BiCaMg₄Sb₃Sr (No. 156)
functional: r2SCAN
energy above the convex hull of competing phases: 2 meV per atom

Cd₂HgMgS₄(110) surface (No. 121)
functional: r²SCAN+rVV10
surface formation energy: 0.58 J/m2

ErIO (No. 130)
functional: r²SCAN+rVV10
crystal density: 7.08 g/cm3
energy above the convex hull of competing phases: 13 meV per atom

α-Fe₂O₃
functional: HSE06, on the structure from r²SCAN+U
optical dielectric constant ε_∞ calculated with HSE06: 6.12
observed: electronic permittivity 7 (single crystal, in the basal plane, infrared reflectivity)

c-N₄Zr₃
functional: HSE06
n-type Fermi surface complexity factor N_v*K* from HSE06: 1.9
m_e* (HSE06, lightest direction): 0.41 mₑ
HSE06 electron effective mass along the heaviest direction: 0.41 mₑ
minimum vertical separation between the two lowest conduction bands near the CBM (HSE06): 0.00 eV
assured electron complexity factor (HSE06): 1.9
assured DOS mass m_d* for electrons from HSE06: 0.64 mₑ

Sr3Hg3Sb4 (I-43d), temperature: 300
functional: PBEsol
proportion of heat-carrying phonon scattering caused by 4-phonon interactions at room temperature (Peierls-Boltzmann equation, DFT-PBEsol): 10.7 %
thermal-conductivity-weighted median phonon mean free path Λ_50 at room temperature (Boltzmann transport, PBEsol): 24.3 nm

CSY₂ (No. 12)
functional: HSE06
crystal density: 4.55 g/cm3
energy above the convex hull of competing phases: 259 meV per atom

InNbRu₂ (No. 225)
functional: r²SCAN+rVV10
bulk modulus B_0: 237 GPa

Pt₄TaTiZn₂(112) surface (No. 123)
functional: r2SCAN
WF: 4.81 eV

GeS₂ (No. 36)
functional: DD-r²SCANH with spin-orbit coupling
theoretical band gap: 2.91 eV
observed: GeS2 (amorphous): optical gap 3.07 eV (298 K, Tauc gap)

iron pyrite (FeS₂)
functional: r2SCAN
1/α at 30.4 nm (TDDFT): 50.9 nm
1/α at 58.4 nm (TDDFT): 6.7 nm
reflectance at a wavelength of 30.4 nm from time-dependent density functional theory: 0.69 %
reflectance at a wavelength of 58.4 nm from time-dependent density functional theory: 34.4 %

BaK₃Sb₄YZr (No. 1)
functional: HSE06
theoretical band gap: 1.15 eV

WO3 (Cc)
functional: r²SCAN+U
crystal density: 5.70 g/cm3
energy above the convex hull of competing phases: 25 meV per atom
observed: WO3 (P21/c): density 7.16 g/cm³

S₇Tm₅ (No. 12)
functional: r2SCAN
remark: 4f moments left out
net magnetization: 0.00 μ_B/atom

ZrNH (F-43m)
functional: r²SCAN, without spin-orbit coupling, over all directions
electron band mass: 0.56 mₑ

Y2Bi4O8Te (P4/mmm)
functional: HSE06
theoretical lowest direct bandgap: 1.50 eV

Ca₃Ga₂O₁₂Si₃ (No. 230)
functional: r2SCAN
volume: 10.8 Å^3/atom
observed: volume 10.85 Å³/atom (diffraction)

InSb₇Sn₄ (No. 11)
functional: r²SCAN+rVV10
E_f: -0.01 eV per atom

Au₂CdPd₃ (No. 129)
functional: r2SCAN
volume: 16.4 Å^3/atom

K₄MnO₁₄V₄Zn (No. 84)
functional: r²SCAN+U
crystal density: 2.91 g/cm3
energy above the convex hull of competing phases: 1 meV per atom

C₆MoScTi₂W₂ (No. 160)
functional: r2SCAN
bulk modulus B_0: 303 GPa

BiLa₃O₃Se₃ (No. 166)
functional: r²SCAN+rVV10
net magnetization: 0.00 μ_B/atom

Ni2Ir3TaO12 (Cmmm)
functional: r2SCAN
volume: 10.7 Å^3/atom

AlFe₅Si₄(110) surface (No. 123), ISPIN = 1
functional: r2SCAN
surface formation energy: 2.30 J/m2